r2SCAN run on LiGaSi2N4 [Pc] finished: volume per atom = 9.9 A^3/atom
r2SCAN run on SmCN2 [R-3m] finished: volume per atom = 14.8 A^3/atom
r2SCAN+rVV10 run on SrTe2 [P4/nmm] finished: volume per atom = 33.2 A^3/atom
r2SCAN run on monoclinic lithium metaborate finished: volume per atom = 9.2 A^3/atom [measured: volume = 9.26 Å³/atom (diffraction)]
PBEsol run on Ca2MgCuSb4 [P-4m2] finished: volume per atom = 24.8 A^3/atom
r2SCAN run on CuScS2 [R-3m] finished: volume per atom = 21.7 A^3/atom [measured: CuScS2 (P3m1): volume = 18.40 Å³/atom (diffraction)]
r2SCAN run on Sn2GeS4 [Cc] finished: volume per atom = 28.7 A^3/atom
optB86b-vdW run on Sn3O4 [C2/m] finished: volume per atom = 16.6 A^3/atom
r2SCAN run on Ba2Th3Pd5P5 [P3m1] finished: volume per atom = 21.9 A^3/atom
r2SCAN run on LaAu2Cd3 [P6/mmm] finished: volume per atom = 22.7 A^3/atom
r2SCAN run on Pd2PtH2 [Cmc2_1] finished: volume per atom = 10.6 A^3/atom
r2SCAN run on Ba2TiPoO6 [R-3] finished: volume per atom = 14.8 A^3/atom